Computed values

With MACE-MPA-0 (machine-learned potential), we obtain for rhombohedral ordered InP0.5Sb0.5 (space group R-3m, No. 166) an arithmetic mean of the Voigt and Reuss shear moduli of 21.92 GPa, a modulus of elasticity (Hill average) of 58.03 GPa, an elastic stiffness c11 of 86.12 GPa, an elastic stiffness c12 of 41.40 GPa, an elastic stiffness c13 of 42.73 GPa and an elastic stiffness c33 of 69.80 GPa.
Calculations on GeSi2C2Sn (space group P3m1) with PET-OMat-S (machine-learned potential) yield an arithmetic mean of the Voigt and Reuss shear moduli of 61.53 GPa, a modulus of elasticity (Hill average) of 155.4 GPa, an elastic stiffness c11 of 185.4 GPa, an elastic stiffness c12 of 62.45 GPa, an elastic stiffness c13 of 59.24 GPa and an elastic stiffness c33 of 257.9 GPa.
Calculations on rhombohedral As4Ga2In3P (space group R3m, No. 160) with DFT (PBE) (remark: doubtful) yield an arithmetic mean of the Voigt and Reuss shear moduli of 29.02 GPa, a modulus of elasticity (Hill average) of 73.87 GPa, an elastic stiffness c11 of 95.38 GPa, an elastic stiffness c12 of 36.85 GPa, an elastic stiffness c13 of 28.05 GPa and an elastic stiffness c33 of 111.1 GPa.
With PET-OMAD-S (machine-learned potential), we obtain for HfNb2C3 (space group C2/m) an arithmetic mean of the Voigt and Reuss shear moduli of 154.0 GPa and a modulus of elasticity (Hill average) of 386.1 GPa.
With MEAM (force field), we obtain for monoclinic Co2FeNi2 (space group C2/m, No. 12) an arithmetic mean of the Voigt and Reuss shear moduli of 80.11 GPa, a modulus of elasticity (Hill average) of 212.4 GPa, a Hill-averaged Poisson ratio of 0.326, a longitudinal sound velocity v_l (polycrystalline) of 5.998 km s⁻¹, a transverse wave speed c_T in a polycrystalline solid of 3.049 km s⁻¹ and a Debye temperature from elastic wave velocities of 454.4 K.
With DFT (PBEsol), we obtain for cubic ordered Na0.25Li0.75I (space group Pm-3m, No. 221) an arithmetic mean of the Voigt and Reuss shear moduli of 12.80 GPa, a modulus of elasticity (Hill average) of 31.89 GPa, a highest Gamma-point phonon wavenumber of the calculated cell of 182.4 cm-1, a ΔE_mix vs. Fm-3m NaI and Fm-3m LiI of 21.58 meV/atom, a Hill-averaged Poisson ratio of 0.245 and a longitudinal sound velocity v_l (polycrystalline) of 3.033 km s⁻¹.
With DFT-LDA, we obtain for tetragonal Ba2CaO12SrTi4 (space group I4/mmm, No. 139) an arithmetic mean of the Voigt and Reuss shear moduli of 114.7 GPa, a modulus of elasticity (Hill average) of 288.7 GPa, a highest Gamma-point phonon wavenumber of the calculated cell of 838.6 cm-1, a Hill-averaged Poisson ratio of 0.258, a longitudinal sound velocity v_l (polycrystalline) of 7.943 km s⁻¹ and a transverse wave speed c_T in a polycrystalline solid of 4.536 km s⁻¹.
With MACE-MPA-0 (machine-learned potential), we obtain for monoclinic Fe3Ni2Pt (space group C2/m, No. 12) an arithmetic mean of the Voigt and Reuss shear moduli of 73.45 GPa, a modulus of elasticity (Hill average) of 194.0 GPa, a Hill-averaged Poisson ratio of 0.321, a longitudinal sound velocity v_l (polycrystalline) of 5.082 km s⁻¹, a transverse wave speed c_T in a polycrystalline solid of 2.612 km s⁻¹ and a Debye temperature from elastic wave velocities of 376.9 K.
With MACE-MPA-0 (machine-learned potential), we obtain for monoclinic CdCu4MgSe8Si2 (space group Pm, No. 6) an arithmetic mean of the Voigt and Reuss shear moduli of 19.97 GPa, a modulus of elasticity (Hill average) of 53.62 GPa, a highest Gamma-point phonon wavenumber of the calculated cell of 377.1 cm-1, a ΔE_mix vs. Pmn21 MgCu2SiSe4 and Pmn21 CdCu2SiSe4 of 0.293 meV/atom, a Hill-averaged Poisson ratio of 0.343 and a longitudinal sound velocity v_l (polycrystalline) of 4.131 km s⁻¹.
With SevenNet-0 (machine-learned potential), we obtain for triclinic Br5Cl4Cs3Mg3 (space group P-1, No. 2) an arithmetic mean of the Voigt and Reuss shear moduli of 8.10 GPa, a modulus of elasticity (Hill average) of 21.05 GPa, a highest Gamma-point phonon wavenumber of the calculated cell of 291.1 cm-1, a ΔE_mix vs. R-3m CsMgCl3 and R-3m CsMgBr3 of 0.484 meV/atom, a Hill-averaged Poisson ratio of 0.300 and a longitudinal sound velocity v_l (polycrystalline) of 2.823 km s⁻¹.
With PET-OMAD-S (machine-learned potential), we obtain for monoclinic NbSi4TiZr2 (space group Pm, No. 6) an arithmetic mean of the Voigt and Reuss shear moduli of 92.99 GPa, a modulus of elasticity (Hill average) of 230.6 GPa and a highest Gamma-point phonon wavenumber of the calculated cell of 418.7 cm-1.
With SevenNet-l3i5 (machine-learned potential), we obtain for monoclinic Ge4Hf4Sc3Si4Zr (space group Cm, No. 8) an arithmetic mean of the Voigt and Reuss shear moduli of 49.72 GPa, a modulus of elasticity (Hill average) of 130.8 GPa, a highest Gamma-point phonon wavenumber of the calculated cell of 361.7 cm-1 and a ΔE_mix vs. Pmn21 HfZrSiGe and Pmn21 HfScSiGe of -0.362 meV/atom.
Calculations on monoclinic ordered Ta0.75Nb0.25P (space group C2, No. 5) with PET-MAD-S 1.6 (machine-learned potential) yield an arithmetic mean of the Voigt and Reuss shear moduli of 99.05 GPa, a modulus of elasticity (Hill average) of 248.3 GPa, a highest Gamma-point phonon wavenumber of the calculated cell of 382.8 cm-1, a ΔE_mix vs. I41md NbP and I41md TaP of -1.128 meV/atom, a Hill-averaged Poisson ratio of 0.254 and a longitudinal sound velocity v_l (polycrystalline) of 5.479 km s⁻¹.
Calculations on trigonal C2N2Nb3Ti (space group P3m1, No. 156) with PET-OMAD-S (machine-learned potential) yield an arithmetic mean of the Voigt and Reuss shear moduli of 102.7 GPa, a modulus of elasticity (Hill average) of 272.6 GPa, an elastic stiffness c11 of 452.9 GPa, an elastic stiffness c12 of 143.8 GPa, an elastic stiffness c13 of 143.5 GPa and an elastic stiffness c33 of 627.0 GPa.
Calculations on tetragonal ordered Mg0.5Zn0.5O (space group P-4m2, No. 115) with DFT (r2SCAN) yield an arithmetic mean of the Voigt and Reuss shear moduli of 45.87 GPa, a modulus of elasticity (Hill average) of 123.8 GPa and a ΔE_mix vs. F-43m ZnO and F-43m MgO of -10.95 meV/atom.
With PET-MAD-S 1.6 (machine-learned potential), we obtain for trigonal In3P2Sb (space group P3m1, No. 156) an arithmetic mean of the Voigt and Reuss shear moduli of 25.60 GPa, a modulus of elasticity (Hill average) of 66.57 GPa, an elastic stiffness c11 of 92.38 GPa, an elastic stiffness c12 of 37.79 GPa, an elastic stiffness c13 of 33.45 GPa and an elastic stiffness c33 of 106.8 GPa.
Calculations on Cd3Hg3S3TeSe2 (space group P31m) with PET-OMAD-S (machine-learned potential) yield an arithmetic mean of the Voigt and Reuss shear moduli of 13.73 GPa, a modulus of elasticity (Hill average) of 37.86 GPa, a highest Gamma-point phonon wavenumber of the calculated cell of 258.8 cm-1, a ΔE_mix vs. P3m1 CdHgSTe and P3m1 CdHgSSe of -0.275 meV/atom, a Hill-averaged Poisson ratio of 0.379 and a longitudinal sound velocity v_l (polycrystalline) of 3.263 km s⁻¹.
With PET-MAD-S 1.6 (machine-learned potential), we obtain for tetragonal GeMoSi (space group I4mm, No. 107) an arithmetic mean of the Voigt and Reuss shear moduli of 163.2 GPa, a modulus of elasticity (Hill average) of 374.1 GPa, an elastic stiffness c11 of 349.1 GPa, an elastic stiffness c12 of 99.28 GPa, an elastic stiffness c13 of 70.54 GPa and an elastic stiffness c33 of 407.0 GPa.
Calculations on zincblende AsGa with PET-OMat-S (machine-learned potential) yield an arithmetic mean of the Voigt and Reuss shear moduli of 38.19 GPa, a modulus of elasticity (Hill average) of 94.25 GPa, an elastic stiffness c11 of 95.06 GPa, an elastic stiffness c12 of 41.03 GPa, an elastic stiffness c44 of 48.16 GPa and a Hill-averaged Poisson ratio of 0.234. In experiments on it, the shear modulus is 46.6 GPa, the Young's modulus is 116 GPa, the C11 is 118.1 GPa, the C12 is 53.2 GPa (zincblende, single crystal, pure), the C44 is 59.4 GPa (zinc blende, 300 K) and the Poisson's ratio is 0.24.
Calculations on rhombohedral CdGeO6SnZn (space group R3, No. 146) with DFT (PBE) yield an arithmetic mean of the Voigt and Reuss shear moduli of 40.47 GPa, a modulus of elasticity (Hill average) of 104.8 GPa, an elastic stiffness c11 of 256.3 GPa, an elastic stiffness c12 of 114.8 GPa, an elastic stiffness c13 of 41.44 GPa and an elastic stiffness c33 of 66.03 GPa.
Calculations on rhombohedral AgAl2LiPd4 (space group R-3m, No. 166) with MACE-MPA-0 (machine-learned potential) yield an arithmetic mean of the Voigt and Reuss shear moduli of 32.79 GPa, a modulus of elasticity (Hill average) of 90.28 GPa, an elastic stiffness c11 of 183.8 GPa, an elastic stiffness c12 of 100.0 GPa, an elastic stiffness c13 of 89.55 GPa and an elastic stiffness c33 of 173.7 GPa.
With SevenNet-l3i5+D3(BJ) (machine-learned potential), we obtain for monoclinic Bi2NbO14SbY4 (space group C2/m, No. 12) an arithmetic mean of the Voigt and Reuss shear moduli of 73.83 GPa, a modulus of elasticity (Hill average) of 190.4 GPa and a highest Gamma-point phonon wavenumber of the calculated cell of 882.2 cm-1.
Calculations on monoclinic Al2InN6Sc3 (space group Cm, No. 8) with PET-OMat-S (machine-learned potential) yield an arithmetic mean of the Voigt and Reuss shear moduli of 128.1 GPa, a modulus of elasticity (Hill average) of 314.9 GPa, a highest Gamma-point phonon wavenumber of the calculated cell of 702.0 cm-1, a ΔE_mix vs. C2/m ScInN2 and C2/m ScAlN2 of 27.80 meV/atom, a Hill-averaged Poisson ratio of 0.229 and a longitudinal sound velocity v_l (polycrystalline) of 8.584 km s⁻¹.
Calculations on Ag (space group Fm-3m) with PET-OMAD-S (machine-learned potential) yield an arithmetic mean of the Voigt and Reuss shear moduli of 40.63 GPa, a modulus of elasticity (Hill average) of 108.8 GPa, an elastic stiffness c11 of 148.2 GPa, an elastic stiffness c12 of 94.60 GPa and an elastic stiffness c44 of 53.71 GPa. In the lab, Ag (Fm-3m) shows a shear modulus of 28 GPa (fcc), a Young's modulus of 83 GPa (polycrystal, annealed, commercial purity), a C11 of 124 GPa (A1, single crystal, 298 K, adiabatic), a C12 of 93 GPa (cubic, single crystal, 298 K, adiabatic) and a C44 of 46 GPa (cubic, single crystal, 298 K).